LaScInN3 (P2/m, no. 10), with the lattice vectors of YScInN3 by HSE06 => calculated band gap 0.82 eV
BaSr2H3O3Br3 (R3, no. 146) by r2SCAN+D4 => calculated band gap 4.98 eV
Cd2Pb2SSe2Te (Amm2, no. 38) by HSE06 => calculated band gap 1.26 eV
NbAuB (P-62m, no. 189) by HSE06 => calculated band gap 0.00 eV
BSiPN4 (R3) by MS0 => calculated band gap 4.91 eV
Pd2Te2SeS (Pm, no. 6) by PBEsol => calculated band gap 0.00 eV
Ru2Si (I4/mmm, no. 139), with the lattice vectors of Pt2Si by LDA => calculated band gap 0.00 eV
MgCdZn3S5 (R3m, no. 160) by HSE06 => calculated band gap 2.83 eV
wurtzite ZnTe (P63mc, no. 186), under +1.12% shear between [1-100] and [11-20] by r2SCAN => calculated band gap 1.81 eV; vs experiment: ZnTe (P63mc): band gap 2.3 eV (nanostructure, micro-photoluminescence of single nanowires at room temperature)
NiAs-type PtSn (P63/mmc, no. 194) by HSEsol+SOC => calculated band gap 0.00 eV; vs experiment: band gap 0 eV (B8_1, a metal, no gap)
Rb2AuCuSe2 (C2/m), -2% uniaxial strain along [001] by HSE06 => calculated band gap 2.26 eV
Mg3ZnO4 (Cmmm, no. 65) by B3LYP => calculated band gap 5.72 eV
K2PdSe2 (Immm) by HSE06@PBE => calculated band gap 1.47 eV
Zr2VMo2 (R-3m, no. 166), with the lattice vectors of Ti2VMo2 by HSE06 => calculated band gap 0.00 eV
Sn5Se3Te2 (C2/m, no. 12), with the lattice vectors of Pb5Se3Te2 by HISS+SOC => calculated band gap 0.19 eV
In3Al2N4As (R3m, no. 160), (10-10)-plane biaxial strain: -3%, cell clamped out of plane by MS-B86bl => calculated band gap 0.00 eV